* Na4FeO4 (P-1, triclinic): r²SCAN largest spin moment on one atom 3.131 μB; vs experiment: ordered moment 3.36 μB (for Fe, 2 K, neutron powder diffraction)